formula & symmetry & case & functional & remark & result & measured \\
\hline
rhombohedral CsCdCl$_{3}$ (cesium cadmium trichloride) & R3m & with the lattice vectors of CsGeCl$_{3}$ & PBEsol & - & elastic tensor component C$_{33}$ 45.15 GPa; elastic tensor component C$_{44}$ 15.70 GPa; Poisson's ratio (Voigt–Reuss–Hill average) 0.288; longitudinal sound velocity v$_{l}$ (polycrystalline) 3.474 km s⁻¹; isotropic aggregate V$_{S}$ 1.896 km s⁻¹; Debye temperature Θ$_{D}$ from the average sound velocity 203.8 K & - \\
wurtzite GaN & P63mc & on the lattice of AlN & PBE & - & calculated lowest direct bandgap 2.438 eV & unstrained GaN (2H, P63mc): band gap 3.39 eV (300 K) \\
monoclinic ordered In$_{0.5}$Ga$_{0.5}$Se$_{0.75}$Te$_{0.25}$ & Cm & - & PBE+D3(BJ) & - & reciprocal of the direction-averaged inverse hole effective mass 0.126 m₀; VRH shear modulus G 16.07 GPa; polycrystalline Young's modulus (Hill) 40.48 GPa & - \\
orthorhombic Eu$_{12}$Rh$_{5}$Sb & Immm & - & PBE+U & - & lattice parameter a 9.881 Å; unit cell dimension b 10.12 Å; length of lattice vector c 10.99 Å & - \\
orthorhombic magnesium germanium nitride & - & +1% axial strain in the [010] direction & GLLB-SC & - & reciprocal of the direction-averaged inverse hole effective mass 0.645 m₀ & - \\
ferroelectric LiTaO3 & R3c & - & PET-OMat-S (machine-learned potential) & - & VRH shear modulus G 85.22 GPa; polycrystalline Young's modulus (Hill) 207.7 GPa; elastic tensor component C$_{11}$ 219.9 GPa; elastic tensor component C$_{12}$ 47.76 GPa; elastic tensor component C$_{13}$ 80.26 GPa; elastic tensor component C$_{33}$ 262.1 GPa & shear modulus 92.02 GPa (trigonal, 298 K, Hill average of single-crystal elastic constants), Young's modulus 200 GPa (approximate value), C11 228 GPa (single crystal), C12 46.43 GPa (296 K, ultrasonic velocities), C13 80 GPa (trigonal, single crystal, 293 K, ultrasonic), C33 271 GPa (single crystal) \\
trigonal CdTe (cadmium(II) telluride) & P3m1 & - & PBE+D3(BJ) & - & theoretical density 5.110 g/cm³; average nearest-neighbor distance 2.768 Å; lattice parameter a 4.573 Å; length of lattice vector c 4.307 Å; minimum distance from Cd to any other atom 2.768 Å & CdTe (F-43m): density 5.85 g/cm³ (300 K) \\
RbAu5 & P6/mmm & +3.6% shear strain between [1-100] and [11-20] & r2SCAN & - & average nearest-neighbor distance 2.879 Å; minimum first-shell distance around Au 2.784 Å; longest center-to-vertex distance in the Au coordination polyhedron 2.968 Å & - \\
orthorhombic K$_{5}$PS$_{4}$Cl$_{2}$ & Amm2 & - & r2SCAN & doubtful & effective mass of electrons 1.41 m₀ & - \\
rhombohedral ordered HfS$_{1.75}$Se$_{0.25}$ & R3m & - & PBE & doubtful & relative permittivity ε$_{r}$ (electronic contribution, averaged over directions) 8.925; directionally averaged long-wavelength refractive index 2.988 & - \\
tetragonal Cd$_{2}$AsH & P4/mmm & - & PET-OMAD-S (machine-learned potential) & - & bulk modulus B 71 GPa & - \\
InYO3 & P3m1 & - & HSE06@PBE & - & calculated lowest direct bandgap 3.508 eV & - \\